Calculated properties

PBE run on C54 titanium disilicide, hafnium-on-titanium substitution, 1/12 substitution finished: lattice constant a = 4.825 Å, lattice constant b = 8.292 Å, lattice constant c = 8.603 Å, mean distance from the doped site to its 10 nearest neighbours = 2.741 Å, change in volume per atom = 1.302 %
PET-OMAD-S (machine-learned potential) run on In2PAs in R3m finished: volume = 26.8 Å³/atom
revPBE run on pyrite-type stannic oxide, indium-on-tin substitution, 1/8 substitution (remark: doubtful: it includes the strain energy of another functional's geometry) finished: substitution energy = 1.85 eV
HSE06@PBE run on LiC in Immm, (0 1 0) slab, slab thickness = 16.9 Å finished: calculated smallest direct gap = 4.093 eV
PBEsol run on Ga2AlN3 in Cm, neutral aluminum self-interstitial, 36-site supercell, all Δμ = 0 relative to the elemental phases finished: formation energy = 7.20 eV
PBEsol+D3(BJ) run on Cs2HF in R-3m, (11-20) slab, slab thickness = 6.6 Å finished: calculated smallest direct gap = 2.361 eV
r2SCAN run on B2 MnPd in Pm-3m, neutral Mn vacancy, 32-atom cell, Mn-rich finished: formation energy = 1.64 eV
PBEsol run on Al2MnCu in P4/mmm, (1 1 0) slab, slab thickness = 4.0 Å finished: density of states within about 0.2 eV of the Fermi level = 0.598 states/eV per atom, spin polarisation near the Fermi level = -22.73 %, largest spin moment on one atom = 2.965 μB
r2SCAN run on YBCO (YBa2Cu3O7) finished: density of states within about 0.4 eV of the Fermi level = 0.246 states/eV per atom
PBEsol run on YInN2 in P4/mmm, neutral yttrium monovacancy, 32-atom supercell finished: mean outward shift of the defect site's first shell of neighbours = 0.114 Å, largest shift of a host atom = 0.130 Å
PW91 run on Pd2Ni3, (100) film, about 7 Å thick ({211} on the underlying cubic axes), with In for the outermost Pd finished: calculated band gap = 0.00 eV
PBE run on YInGa3Al3N8 in Pm (remark: doubtful: it includes the strain energy of another functional's geometry) finished: energy of mixing from In2Ga3Al3N8 and Y2Ga3Al3N8 in the Pm structure = 1.279 meV/atom
rVV10 run on osbornite (titanium mononitride), (1 1 0) slab, slab thickness = 10.5 Å (remark: doubtful: it includes the strain energy of another functional's geometry) finished: surface energy = 2.97 J/m2
LDA run on NbBiCl in P3m1, freestanding sheet, 1L finished: density of states within about 0.2 eV of the Fermi level = 0.564 states/eV per atom
PBE+D3(BJ) run on niobium oxide diiodide in C2, freestanding sheet, 2 layers thick finished: electron affinity = 4.42 eV
B3LYP run on K4SrSe2F2 in P4/mmm finished: calculated widest gap near the Fermi level = 2.393 eV, calculated gap between filled and empty levels = 2.393 eV
PBE run on MoNi in P4/mmm, (1 1 0) slab, slab thickness = 9.2 Å finished: work function = 3.98 eV
PBEsol run on ordered Ta0.5Nb0.5SSe, neutral selenium-on-sulfur antisite in a sheet, 36-atom supercell finished: density of states within about 0.4 eV of the Fermi level = 0.496 states/eV per atom
LDA run on Sn2SiGeO8 in Immm finished: hole mass (harmonic mean over directions) = 1.423 m_e, shear modulus (Hill average) = 124.4 GPa, Young's modulus (Hill average) = 316.5 GPa, highest zone-centre vibration of the computed cell = 819.6 cm⁻¹
LDA run on MoSeTe in Pnma, freestanding sheet, 1L finished: cleavage energy = 0.37 J/m2
PBE run on cubic nickel(II) oxide, (0 0 1) slab, slab thickness = 6.3 Å (remark: not the ground state) finished: work function = 4.37 eV; vs experiment: NiO (Fm-3m): work function = 6.3 eV (photoemission spectroscopy)
PBE run on MgTa2O6 in Pmn21, P substituting for O (site 4 of 4), 1 in 24 (remark: doubtful: it includes the strain energy of another functional's geometry) finished: substitution energy = 6.78 eV
PBE0@PBE run on yttrium niobate in P2/c, (0 0 1) slab, slab thickness = 13.1 Å finished: calculated band gap = 6.14 eV; vs experiment: bulk YNbO4 (C2/c): band gap = 4.1 eV
LDA run on Li4Fe4PAs3 in Amm2 finished: density of states within about 0.4 eV of the Fermi level = 0.572 states/eV per atom
PBEsol run on anti-ThCr2Si2-type La2BiO2, neutral lanthanum monovacancy, 25-site supercell, all Δμ = 0 relative to the elemental phases finished: formation energy = 7.12 eV
PBEsol run on Cd2HgTe3 in I-4m2, bismuth-on-tellurium substitution (next to 4 Cd), 1/15 substitution (remark: doubtful) finished: net spin moment of the cell = 0.238 μB, largest spin moment on one atom = 0.044 μB
r2SCAN run on TaWS4, vanadium-on-tantalum substitution in a sheet, 1/6 substitution finished: work function = 5.99 eV
PBEsol+U run on Ruddlesden–Popper Sr3Ti2O7 finished: calculated widest gap near the Fermi level = 2.288 eV, calculated gap between filled and empty levels = 2.288 eV; vs experiment: optical gap = 3.22 eV (taken as an indirect gap, at an unstated temperature, by photocurrent spectroscopy)
vdW-DF-cx run on aluminium tantalate in Cmmm, titanium-on-tantalum substitution, 1/4 substitution (remark: doubtful: it includes the strain energy of another functional's geometry) finished: substitution energy = 1.14 eV
r2SCAN run on Li2ZrTeO6 in R3, neutral lithium monovacancy (site 1 of 2), 40-atom supercell finished: mean outward shift of the defect site's first shell of neighbours = 0.122 Å, largest shift of a host atom = 0.129 Å
PBE run on 3C-elemental silver, (1 1 1) slab, slab thickness = 7.2 Å finished: work function = 4.50 eV; vs experiment: work function = 4.6 eV (fcc, (111) face, 300 K, UPS secondary electron cutoff)
PET-MAD-S 1.6 (machine-learned potential) run on NaGaTe2 in I-42d finished: highest zone-centre vibration of the computed cell = 211.1 cm⁻¹